- Cs2SeI4 (I4/mmm, #139), ε_biax = +1.2% in the (001) plane: WC V/N 50.6 Å³ per atom
- zinc aluminum telluride (P-42m, #111): LDA V/N 28.7 Å³ per atom
- SnTi2S2Se4 (C2): r²SCAN+D3(BJ) V/N 22.7 Å³ per atom
- Nb4Ru (Fmmm, #69): PET-OMat-S (machine-learned potential) V/N 17.4 Å³ per atom
- InGaAsP (P-4m2, #115), [001] axis strained uniaxially by -0.75%: r2SCAN V/N 24.1 Å³ per atom
- CrB-type YGe (Cmcm, #63): r2SCAN V/N 22.7 Å³ per atom
- platinum manganese (Pmma, #51): PBEsol V/N 14.3 Å³ per atom; vs measured: MnPt (P4/mmm): volume = 14.66 Å³/atom (diffraction)
- CrFe4Ni (F-43m): r2SCAN V/N 12.8 Å³ per atom
- HfPtNi2 (P4/mmm, #123): r2SCAN V/N 13.8 Å³ per atom
- Ca2MnI6 (P-31m): rVV10 V/N 38.0 Å³ per atom
- Ge3Se4O2 (P1, #1), ε_biax = -1.2% in the (010) plane: PET-OMAD-S (machine-learned potential) V/N 22.3 Å³ per atom
- CsRbZn2Bi2 (P4mm, #99): HISS+SOC V/N 35.2 Å³ per atom
- PtSi4C4Sn (P3m1, #156), ε_biax = +0.5% in the (11-20) plane: HSE12s+SOC V/N 12.6 Å³ per atom
- Cs4BaSr3Bi4 (I-42m), -1.6% biaxial strain in the (001) plane: PET-OMat-S (machine-learned potential) V/N 51.9 Å³ per atom
- Mg3TaNb2N6 (C2/m): r²SCAN+SOC V/N 10.4 Å³ per atom
- HfTiN2O (I4mm, #107): SevenNet-0 (machine-learned potential) V/N 15.9 Å³ per atom